Computed values

At the rev-vdW-DF2 level, Mo₃Te₈W (Pmm2, no. 25) (remark: doubtful) shows a mean electron effective mass of 0.48 electron masses.

According to r²SCAN, Au2PdSn (Fm-3m) (on the lattice of Au2NiSn) has a density of states within about 0.2 eV of the Fermi level of 0.361 states/eV per atom and a mean Fermi velocity of 9.613 10⁵ m/s.

At the GGA-PBEsol level, a 2D sheet of CuGaTe₂ (remark: doubtful) shows a work function of 5.3 eV.

At the GLLB-SC level, BaTiO3 (Amm2) (+3% uniaxial strain along [100]) shows a mean electron effective mass of 1.10 electron masses. Measurements on BaTiO3 (P4mm) find an electron mass of 6.5 m_e (n-type).

At the r2SCAN+SOC level, AuInSn₂ (P3̄m1, no. 164) shows a density of states within about 0.2 eV of the Fermi level of 0.326 states/eV per atom and a mean Fermi velocity of 9.252 10⁵ m/s.

At the r²SCAN level, GaIn₃SeTe₃ (Immm, no. 71) (ε_[100] = +0.8%, uniaxial) shows a longest distance from Te to its first shell of neighbours of 3.139 Å and a mean transverse strain of -0.153 %.

According to HSE, O₆RuSnSr₂ (P4/mmm, no. 123) has a calculated band gap of 0.0 eV.

At the GGA-PBE level, Sc2GeSiO7 (Cm) (on the lattice of In2GeSiO7) (remark: doubtful) shows a hole mass (harmonic mean over directions) of 2.562 m_e.

At the MACE-MPA-0 (machine-learned potential) level, GePt₂Si (Pmc2₁, no. 26) ((001) in-plane biaxial strain of -2%) shows an energy relative to the unstrained cell of 9.038 meV/atom and a mean in-plane stress, positive in tension of -4.550 GPa.

At the PBEsol+U level, MgO₃Ti (Imma, no. 74) shows a hole mass (harmonic mean over directions) of 1.007 m_e.

At the PBE+D3(BJ) level, CuO₃S (P2₁/m, no. 11) shows a mean distance from the Cu site to its first shell of neighbours of 1.922 Å.

According to PET-OMat-S (machine-learned potential), GaN₄Sc₂Y (Imm2, no. 44) has a lowest optical phonon at the zone centre (negative if imaginary) of -169.8 cm⁻¹.

According to rev-vdW-DF2, a 2D sheet of GeSe₂Sn (ε_biax = +2.4% in plane) has an electron affinity of 4.1 eV.

At the rigid-ion Morse (force field) level, GeO₈Si₃ (Immm, no. 71) (+4.5% shear, axes [010] and [001]) shows an energy relative to the unstrained cell of 8.309 meV/atom and a shear stress of 6.841 GPa.

At the GGA-PBE level, Ge₂N₄Si (Imma, no. 74) (remark: doubtful: it includes the strain energy of another functional's geometry) shows a formation energy of -0.3 eV per atom.

According to GGA-PBEsol, Al₂InN₃ (Immm, no. 71) has a density of 5.932 g/cm³, a mean distance to the nearest neighbour of 2.047 Å, a lattice constant a of 2.996 Å, a lattice constant b of 4.329 Å, a lattice constant c of 9.100 Å and a mean distance from the Al site to its 6 nearest neighbours of 2.105 Å.

According to GGA-PBE, AsHfPV (Imm2, no. 44) (using the TaVAsP cell parameters) has a mean distance to the nearest neighbour of 2.473 Å and a mean distance from the Hf site to its 6 nearest neighbours of 2.604 Å.

At the PET-OMAD-S+D3(BJ) (machine-learned potential) level, Hf₃SSe₅ (P3m1, no. 156) (under 1 GPa) shows a lowest optical phonon at the zone centre (negative if imaginary) of 29.62 cm⁻¹.

At the LDA level, C₃Hf₂Zr (C2/m, no. 12) (remark: doubtful: it includes the strain energy of another functional's geometry) shows an energy relative to the P2/m order of -0.358 meV/atom.

According to GGA-PBEsol, GeO₄Si (C222₁, no. 20) ((010) in-plane biaxial strain of -1%) (remark: without LO-TO splitting) has a highest zone-center phonon frequency of 1086 cm⁻¹.

According to WC, PbTe (Cmcm) has an energy relative to the rocksalt structure of 43.28 meV/atom.

At the PET-OMat-S (machine-learned potential) level, MgSe₂Zn (R3m, no. 160) shows a bulk modulus of 49 GPa.

According to GGA-PBEsol, C₂SiTi₃ MAX phase has a volume of 12 Å³ per atom. As measured, it has a volume of 11.89 Å³/atom (diffraction).

At the GGA-PBEsol level, Na₆OS₅ (P3, no. 143) (remark: without LO-TO splitting) shows a highest zone-center phonon frequency of 663 cm⁻¹.

According to optB86b-vdW, NZr (P6₃/mmc, no. 194) (initial space group P63/mmc) (remark: doubtful) has a mean Fermi velocity of 4.588 10⁵ m/s.

According to HSE, a 2D sheet of BSb has an ionization potential of 4.8 eV.

According to GGA-PBEsol, GaN₆Sc₅ (C2/m, no. 12) (using the Sc₅InN₆ cell parameters) has a calculated smallest direct gap of 0.426 eV.

According to GGA-PBE, O₄TiZr (Cmmm, no. 65) ((100) in-plane biaxial strain of -2.4%) (remark: doubtful) has a lowest optical phonon at the zone centre (negative if imaginary) of -33.14 cm⁻¹.

According to GGA-PBE, ZrHf3O8 (P2/m) (remark: doubtful) has a mean electron effective mass of 0.95 electron masses.

According to GFN1-xTB (tight binding), α-N₄Si₃ (ε_[0001] = -1.5%, uniaxial) has a volume of 11 Å³ per atom. Experiment gives unstrained N4Si3 (P31c) a volume of 10.49 Å³/atom (diffraction).

At the rev-vdW-DF2 level, 1T-MoTe₂ shows a density of states within about 0.2 eV of the Fermi level of 0.397 states/eV per atom.

According to MACE-MPA-0 (machine-learned potential), GeO₈SiSn₂ (Immm, no. 71) ((001) in-plane biaxial strain of +3%) has a volume of 11 Å³ per atom.